Computed values

According to DFT-r2SCAN, Li6Mg3Tl (P21/m) has a computed Eg^SOC of 0.00 eV.
According to DFT-r2SCAN, Zn4Au3CuCa2 (#115) has a computed Eg^SOC of 0.00 eV.
At the DFT-r2SCAN level, Zn4Pt15Fe (#123) shows a computed Eg^SOC of 0.00 eV.
At the r²SCAN+U level, NiBiO3 (#146) shows a computed Eg^SOC of 0.00 eV. In the lab, NiBiO3 (triclinic distorted perovskite, P-1) shows a band gap of 1.1 eV (powder, soft X-ray emission and absorption).
At the DFT-HSE06 level, Ag2Mo3O12Se (#14) shows a computed Eg^SOC of 2.71 eV.
According to DFT-r2SCAN, IrMnSrGe2 (#119) has a computed Eg^SOC of 0.00 eV.
At the DFT-r2SCAN level, La2RhIr (P21/m) shows a computed Eg^SOC of 0.00 eV.
According to DFT-HSE06, pašavaite (Pb2Pd3Te2) has a computed Eg^SOC of 0.00 eV.
At the DFT-r2SCAN level, Ta6Mn5Fe (Immm) shows a computed Eg^SOC of 0.00 eV.
According to DFT-HSE06, ZnBa2SbS5 (#36) has a computed Eg^SOC of 0.00 eV.
At the DFT-r2SCAN level, Sn3GaMg2 (#123) shows a computed Eg^SOC of 0.00 eV.
At the r²SCAN+rVV10 level, Pd3NiSb12 (#148) shows a computed Eg^SOC of 0.00 eV.